Simulation summary

[PBEsol] CuNi2Si in I4/mmm: D(E) averaged from about 0.2 eV below to about 0.2 eV above EF = 0.487 states/eV per atom, mean Fermi velocity ⟨vF⟩ = 5.285 10⁵ m/s, Hill-averaged shear modulus GH = 68.68 GPa, aggregate Young's modulus Y (VRH) = 186.5 GPa, C11 = 274.0 GPa, C12 = 177.8 GPa
[PET-OMat-S (machine-learned potential)] Ga2AgLu3 in P4/mmm (remark: doubtful: it relaxed to a cell whose proportions differ from the given one's by over 8%): lowest optical phonon frequency at Γ (imaginary shown as negative) = 59.21 cm^-1
[AM05] AlB3SbAs3 in Pm (remark: doubtful): electron effective mass m* = 0.29 m_0
[PBEsol] WCdCa2O6 in R3: Hill-averaged shear modulus GH = 43.69 GPa, aggregate Young's modulus Y (VRH) = 116.7 GPa, C11 = 216.0 GPa, C12 = 118.2 GPa, C13 = 75.40 GPa
[PET-OMat-S (machine-learned potential)] CuPt in P4mm: formation energy from the elements = -0.11 eV per atom
[LDA] half-Heusler CuMgSb in F-43m, at the lattice parameters of MgRhSb: D(E) averaged from about 0.2 eV below to about 0.2 eV above EF = 0.144 states/eV per atom
[r2SCAN] AuRbS2O8 in P-1: static dielectric constant = 6.1
[MACE-MPA-0 (machine-learned potential)] NiPd2Ge4 in R-3m (remark: without LO-TO splitting): top zone-centre optical mode = 232 cm^-1
[r²SCAN+D3(BJ)] TeSe2 in R-3m, +3% biaxial strain parallel to (0001): ΔE vs. the undeformed cell = 13.32 meV per atom, mean in-plane normal stress in the tension-positive convention = 2.448 GPa
[HSE06] ordered Hf1.5Zr0.5Sn in P-4m2, -1.5% biaxial strain parallel to (001): D(E) averaged from about 0.2 eV below to about 0.2 eV above EF = 0.540 states/eV per atom, ΔE vs. the undeformed cell = 3.602 meV per atom, mean in-plane normal stress in the tension-positive convention = -2.088 GPa
[r2SCAN] ordered AlAs0.5Sb0.5 in P-4m2: calculated minimum direct band gap = 1.053 eV
[r2SCAN] Sn2NaAgBr6 in R3: average volume per atom = 33.6 Å3/atom
[r2SCAN] ordered CuIn0.5Ga0.5SeS in Fmm2, under uniaxial strain of -0.75% in the [010] direction: ΔE vs. the undeformed cell = 0.360 meV per atom, tension-positive uniaxial stress = -0.722 GPa
[r2SCAN] TaHfBa2O6 in Fm-3m: formation energy from the elements = -3.45 eV per atom
[PET-MAD-S 1.6 (machine-learned potential)] FeSi in Pm-3m, +2% biaxial strain in the (111) plane, other dimensions held (remark: without LO-TO splitting): top zone-centre optical mode = 344 cm^-1 [expt.: unstrained FeSi (cubic, P213): highest zone-centre phonon 466 cm⁻¹ (single crystal, 20 K, infrared reflectivity with Kramers-Kronig analysis)]
[LDA] ScNaTe2 in P-3m1 (remark: without LO-TO splitting): top zone-centre optical mode = 262 cm^-1